Compound & Space group & Case & Method & Remark & Highest optical phonon frequency at Γ [1/cm] & observed \\
\hline
Ir$_2$PdLi$_3$ & Cmmm, orthorhombic & - & r2SCAN & without LO-TO splitting & 527 & - \\
NiSnF6 & R-3 & at 10 GPa & r2SCAN & without LO-TO splitting & 636 & - \\
BSeCl & Amm2, orthorhombic & +1% uniaxial strain parallel to [010] & HSE06+D3 & without LO-TO splitting & 1014 & - \\
Ti4Bi2Sb5As & Amm2 & +1.2% biaxial strain in the (010) plane & r2SCAN & without LO-TO splitting & 261 & - \\
BaNi$_3$ & R$\bar{3}$m, rhombohedral & +1% uniaxial strain parallel to [0001] & PBEsol & without LO-TO splitting & 274 & - \\
scandium triiodide & R$\bar{3}$, rhombohedral & (0001) biaxial strain, ε = -3% & PET-OMat-S+D3(BJ) (machine-learned potential) & without LO-TO splitting & 267 & - \\
cubic boron arsenide & F$\bar{4}$3m, cubic & - & HSE06 & without LO-TO splitting & 717 & highest zone-centre phonon 698 cm⁻¹ (zinc blende, single crystal, 294 K, Raman spectroscopy) \\
Cu2SiTe3 & Cmc21 & - & PBEsol & without LO-TO splitting & 351 & - \\
MnFe2ZnN & P4/mmm & +2% biaxial strain in the (110) plane & PBEsol & without LO-TO splitting & 572 & - \\
HfV$_2$C$_3$ & P$\bar{3}$m1, trigonal & - & PBEsol & without LO-TO splitting & 679 & - \\
Ag$_3$ZnIn$_2$ & P4/mmm, tetragonal & - & HSE06 & without LO-TO splitting & 141 & - \\
NiSi2 & P4/mmm & - & PBEsol & without LO-TO splitting & 475 & - \\